DFT results

With MACE-MPA-0 (machine-learned potential), we obtain for cubic CuF6Rb2Tl (space group Fm-3m) a cell volume per atom of 17.5 Å³/atom.
Calculations on trigonal Ag8CuIn3 (space group P3m1) with PBEsol yield a cell volume per atom of 18.1 Å³/atom.
With vdW-DF3-opt1, we obtain for Hf2Ge (space group I4/mcm) (+1.5% uniaxial strain along [110]) a cell volume per atom of 18.9 Å³/atom.
With r2SCAN+D3(BJ), we obtain for NbS2 (space group R-3m) (+2.4% biaxial strain in the (0001) plane) a cell volume per atom of 20.6 Å³/atom.
Calculations on V3Re3Sb2 (space group R32) with SevenNet-l3i5 (machine-learned potential) yield a cell volume per atom of 15.4 Å³/atom.
With r2SCAN+rVV10, we obtain for orthorhombic PbSnTe2 (space group Amm2) a cell volume per atom of 32.8 Å³/atom.
Calculations on orthorhombic ordered Ge0.5Si3.5C (space group Imm2) with rMS-RPBEl yield a cell volume per atom of 15.9 Å³/atom.
With r2SCAN+rVV10, we obtain for monoclinic C4H8Cl2N8Zn (space group P21/c) (at 1.5 GPa) a cell volume per atom of 10.5 Å³/atom. In experiments on C4H8Cl2N8Zn (P21/c) at ambient pressure, the volume is 12.12 Å³/atom (293 K, diffraction).
Calculations on brownmillerite-type In2O5Sr2 with SevenNet-0 (machine-learned potential) yield a cell volume per atom of 16.2 Å³/atom. In the lab, it shows a volume of 15.46 Å³/atom (diffraction).
With PET-OMAD-S (machine-learned potential), we obtain for tetragonal Li3PSe4 (lithium tetraselenophosphate) (space group I-42m) a cell volume per atom of 22.4 Å³/atom.
With PET-OMat-S (machine-learned potential), we obtain for LaScPtNiZn4 (space group Amm2) a cell volume per atom of 18.2 Å³/atom.
With WC, we obtain for monoclinic Se4SrY2 (space group P2/m) a cell volume per atom of 29.2 Å³/atom.